Computed values

Within PBEsol, sulfur [#51] is found to have a V/N of 18.6 Å3/atom. In experiments on S (Fddd), the volume is 25.78 Å³/atom (diffraction).
PbHF [#216] was studied in SevenNet-l3i5 (machine-learned potential), where its V/N equals 16.9 Å3/atom.
Within HSE06@PBE, NiAs-type magnesium telluride is found to have a computed lowest direct band-gap energy E_dir of 2.831 eV. When MgTe (F-43m) is measured, the band gap is 3.67 eV (2 K).
A sheet of Hf2ZrS6 (+1.5% biaxial strain in its plane) was studied in PBE, where its mh* (harmonic average over directions) equals 0.265 m0.
Within GFN1-xTB (tight binding), ordered InP0.5As0.5 [#216] (ε_biax = -1.6% in the (001) plane) is found to have a strain energy of 2.628 meV per atom and an average in-plane stress (tensile positive) of -0.982 GPa.
Within PBE+U, Mg3Mn2O6 [#167] is found to have a lattice constant a of 8.827 Å and a unit-cell parameter c of 10.38 Å.
hexagonal GST124 [#166] was studied in rev-vdW-DF2, where its electronic density of states near the Fermi level (within about 0.2 eV) equals 0.307 states/eV per atom.
WC-type tungsten mononitride (+5.4% shear deformation between [11-20] and [0001]) was studied in TPSS, where its electronic density of states near the Fermi level (within about 0.2 eV) equals 0.519 states/eV per atom and its mean Fermi speed equals 6.789 10⁵ m/s.
Within LDA, SnPbBr4 [P2/m] is found to have a mh* (harmonic average over directions) of 0.900 m0.
PdAu7 [Fm-3m] was studied in WC, where its electronic density of states near the Fermi level (within about 0.2 eV) equals 0.303 states/eV per atom.
Within PBEsol, titanium monoselenide [#62] is found to have a lattice constant a of 6.404 Å, a cell length b of 3.408 Å, a unit-cell parameter c of 6.174 Å, a ρ of 6.251 g/cm3 and a mean nearest-neighbour distance of 2.514 Å. In experiments on it, a = 6.462, b = 3.494, c = 6.222 Å (X-ray diffraction, on the paper's own axes).
CsCoCrF6 [#12] was studied in PBE+U, where its heat of formation equals -2.89 eV atom⁻¹.